When L12 Pd₃Ti is calculated with DFT (PBEsol) (remark: without LO-TO splitting), the highest phonon wavenumber at q = 0 (without LO–TO splitting) is 219 1/cm.
When Nb (Im3̄m) is calculated with DFT (PBEsol), the bulk modulus K is 184 GPa. In experiments on it, the bulk modulus is 168 GPa (bcc).
We ran DFT (PBEsol) on β-CuPd ((001) plane strained biaxially by +1.2%) and found that its ⟨vF⟩ is 3.640 10⁵ m/s, its intraband plasma frequency ωp (isotropic average) is 5.901 eV, its basal-plane Drude plasma energy ħω_p is 5.860 eV, its Drude plasma energy ħω_p along the c axis is 5.981 eV, its ρ × λ (directional average) is 8.852 10⁻¹⁶ Ω m² and its resistivity–mean free path product in the basal plane is 8.885 10⁻¹⁶ Ω m².
When NaCl-type MgSe is calculated with DFT (PBEsol) (remark: without LO-TO splitting), the highest phonon wavenumber at q = 0 (without LO–TO splitting) is 191 1/cm.
We ran PBE0 on B2AsSb (P-4m2) (at 8 GPa) and found that its computed lowest direct bandgap is 2.118 eV.
When MgGeN2 (P3m1) (-1.5% biaxial strain in the (0001) plane) is calculated with DFT (PBEsol), the average electron effective mass is 0.14 mₑ.
We ran DFT (PBEsol) on Mg4TeSe3 (Cm) and found that its formation enthalpy is -1.10 eV per atom.
We ran DFT (PBEsol) on rocksalt SrTe ((110) plane strained biaxially by +1.2%) and found that its harmonic average of the effective mass of holes over crystal directions is 0.331 mₑ, its modulus of rigidity (Hill average) is 21.20 GPa, its VRH Young's modulus is 52.49 GPa, its energy relative to the unstrained structure is 2.149 meV per atom and its mean in-plane normal stress in the tension-positive convention is 0.804 GPa.
We ran optB86b-vdW on VMoN₂ (P6̄m2) (cell parameters taken from NbVN₂) and found that its DOS within ~0.2 eV of EF is 0.440 states/eV per atom and its ⟨vF⟩ is 3.424 10⁵ m/s.
We ran GLLB-SC on Na₂Te (Fm3̄m) ((001) plane strained biaxially by -1.6%) and found that its average electron effective mass is 0.27 mₑ.
We ran DFT (PBEsol) on B1 ScS (P = 2 GPa) and found that its volume per atom is 16.7 Å3/atom. When ScS (Fm-3m) at ambient pressure is measured, the volume is 17.23 Å³/atom (diffraction).
When zinc-blende CdTe (F-43m) (+1.5% biaxial strain in the (111) plane) is calculated with DFT-LDA, the computed lowest direct bandgap is 0.495 eV. As measured, unstrained CdTe (cubic, F-43m) has a band gap of 1.45 eV.
We ran DFT (PBEsol) on body-centered cubic Na (+3.38% [110]/[001] shear strain) and found that its computed electronic band gap is 0.00 eV. In experiments on unstrained Na (bcc, Im-3m), the band gap is 0 eV (a metal, no gap).
When Al₂CuTi (P3m1) is calculated with r2SCAN meta-GGA, the volume per atom is 15.0 Å3/atom.
We ran TASK on KLaS2 (R-3m) and found that its harmonic average of the effective mass of holes over crystal directions is 0.948 mₑ.
When rhombohedral Sb (R-3m) is calculated with MACE-MPA-0 (machine-learned potential) (remark: doubtful: it relaxed to a cell whose proportions differ from the given one's by over 8%), the volume per atom is 32.4 Å3/atom. Experiment gives it a volume of 29.96 Å³/atom (4 K, diffraction).